DFT results

EAM (force field) predicts that Fe₅Pt₃ in #229 has a V/N of 11.9 Å^3/atom.
Experimentally, unstrained LiSbO3 (Pnna) has a volume of 10.78 Å³/atom (diffraction). DFT (PBE) gives lithium antimonate (LiSbO₃) in #148 (-3% isotropic strain within the (11-20) plane) a V/N of 11.3 Å^3/atom.
DFT (PBEsol) predicts that CdHg2Se3 in Imm2 has a V/N of 28.8 Å^3/atom.
rev-vdW-DF2 predicts that NbSbBr in #156 has a V/N of 24.5 Å^3/atom.
DFT (PBEsol) gives ordered PbS₀.₂Te₀.₈ in #139 a V/N of 32.0 Å^3/atom.
PET-MAD-S 1.6+D3(BJ) (machine-learned potential) predicts that ordered K₀.₅Cs₀.₅Cl₀.₅I₀.₅ in #123 has a V/N of 45.2 Å^3/atom.
As measured, unstrained SnO2 (P42/mnm) has a volume of 11.97 Å³/atom (diffraction). PBE+D3 gives rutile tin dioxide in #136 (+1% isotropic strain within the (001) plane) a V/N of 12.8 Å^3/atom.
Experimentally, unstrained AlSb (F-43m) has a volume of 28.86 Å³/atom (diffraction). DFT-LDA predicts that wurtzite aluminum antimonide (+0.75% isotropic strain within the (0001) plane) has a V/N of 29.1 Å^3/atom.
CHGNet 0.3.0 (machine-learned potential) gives CuIn₂GeO₆ in #187 (-3% isotropic strain within the (11-20) plane) a V/N of 12.0 Å^3/atom.
In the lab, unstrained CuF2 (P21/c) shows a volume of 11.45 Å³/atom (diffraction). r²SCAN+D3(BJ) gives copper(II) fluoride (CuF₂) in #61 (uniaxial [100] strain of +1%) a V/N of 10.8 Å^3/atom.
GFN1-xTB (tight binding) predicts that ordered Si₀.₅Ge₀.₅ in #166 (-1% isotropic strain within the (11-20) plane) has a V/N of 22.9 Å^3/atom.
DFT (PBE) predicts that V6Co7Ge16 in Fm-3m has a V/N of 14.3 Å^3/atom.